Computed values

DFT (r2SCAN) run on Nb2VMn3 in R-3m, (11-20) surface finished: surface energy σ = 2.5 J/m^2
DFT (PBEsol) run on ThMg2CrC2N2 in P63/mmc finished: incompressibility = 131 GPa
DFT (r2SCAN) run on Cs2O in P42/mnm finished: computed band-gap energy = 0.3 eV; vs lab value: Cs2O (R-3m): band gap 2.0 eV (n-type)
r2SCAN+U+rVV10 run on CrSnSeO4 in P-1 finished: cell volume per atom = 14 Å^3/atom
DFT (r2SCAN) run on SrMo2O7 in P1 finished: cell volume per atom = 14 Å^3/atom
r2SCAN+rVV10 run on ZnCO3·5H2O in P-1 finished: volumetric mass density = 2.32 g/cc, E_hull (compound itself excluded from the hull) = 25 meV atom⁻¹, atomization energy per atom = 3.96 eV atom⁻¹
a learned potential, at 300 K with vibrations, on a structure that the potential relaxed and DFT didn't run on orthorhombic BeSiN2 in Pna21 finished: MLIP atomic volume at 300 K with phonon contributions = 8.37 Å^3/atom; vs lab value: volume 8.36 Å³/atom (diffraction)
HSE06 with spin-orbit coupling run on PoTeSe in Cmc21 finished: computed band-gap energy = 0.3 eV
DFT (r2SCAN) run on Mg2Ta2O5 in P-1, NM calculation finished: enthalpy of formation = -2.8 eV atom⁻¹
DFT (r2SCAN) run on SrAu5Al2As in P21/m finished: magnetization M = 0.0 μB per atom
hybrid DFT (HSE06) run on Co2MnO5(OH) in P1 finished: computed band-gap energy = 2.4 eV
r2SCAN+U run on AgCuFeCrO4 in P2/c (remark: the magnetic order is undecided) finished: maximum atomic magnetic moment μ_max = 3.99 Bohr magnetons, magnetization = 0.25 T, energy of the lowest non-ferromagnetic order relative to the ferromagnetic state = -20 meV per magnetic atom
DFT (r2SCAN) run on Fe3CoB3 in C2/m finished: magnetization M = 1.1 μB per atom
r2SCAN+rVV10 run on Cu3WSe5 in P63/mmc finished: enthalpy of formation = 0.0 eV atom⁻¹
DFT (r2SCAN) run on Ca4Lu2Mn3Al9 in C2 finished: elastic shear modulus = 49 GPa, Young's modulus = 117 GPa
DFT (r2SCAN) run on Zr2TiO6 in Fddd finished: volumetric mass density = 4.51 g/cc, E_hull (compound itself excluded from the hull) = 60 meV atom⁻¹, atomization energy per atom = 7.22 eV atom⁻¹